* NaCdIn2 in R-3m: r2SCAN+rVV10 volume per atom 23.9 Å³/atom
* Be(BF4)F in P21: r2SCAN+rVV10 volume per atom 10.8 Å³/atom
* PbReO4Cl in Cm: r2SCAN+rVV10 volume per atom 17.5 Å³/atom; vs lab value: PbReO4Cl (Pmn21): volume = 17.10 Å³/atom (173 K, diffraction)
* VAl3 in I4/mmm: DFT-r2SCAN volume per atom 14.5 Å³/atom